Computed values

compound, space group, functional, remark, computed electronic band gap [eV], experiment
KAgMgS2, P2/c, HSE06, -, 3.18, -
austinite (calcium zinc arsenate hydroxide), -, r2SCAN, -, 3.50, -
CsHS3, P21, HSE06, -, 2.81, -
ScAgP₂S₆, P-31c, HSE06, -, 2.96, -
TlCaAsCl6, P312, HSE06, -, 3.69, -
YAlSe3, Cm, HSE06, -, 2.13, -
GdSeO₄F, Pnma, r2SCAN, -, 4.75, -
V₂TaBaO₈, P1, HSE06, -, 1.87, -
PmB₃H₁₂, Fm-3c, HSE06, 4f levels left out, 5.80, -
AcB₃H₁₂, Fm-3c, HSE06, -, 6.55, -
AlAu₆Ca₁₂, Im-3, r2SCAN, -, 0.00, -
C₆H₁₀N₃O₆PZn, P-1, HSE06, -, 6.00, -
C₁₆H₂₀O₃S, Cc, r²SCAN+rVV10, -, 3.03, -
delta-cadmium(II) iodate, -, HSE06, -, 4.67, -
Ca₃SiO, Imma, HSE06, -, 0.59, "band gap = 0.87 eV (powder, diffuse reflectance)"
AgSe₅, Cc, r²SCAN+rVV10, -, 0.00, -
UMn₂Tl₃Se₆, C2/m, HSE06, -, 1.16, -
LaRhO3, Cmcm, HSE06, -, 2.48, LaRhO3 (Pnma): band gap = 1.6 eV
NiBeGe₂O₆, C2/c, r²SCAN+U, -, 3.69, -
Sc₂Ba₃H₂O₅, I4/mmm, HSE06, -, 4.96, -
Ir₂Mg₃Sr₂, C2/m, r2SCAN, -, 0.00, -
C₁₁H₁₅N₃O₆S, P2₁, HSE06, -, 4.83, -
BaY2Te4, Pnma, HSE06, -, 1.41, -
Ba2Au4In3Sb, P-4m2, HSE06, -, 0.00, -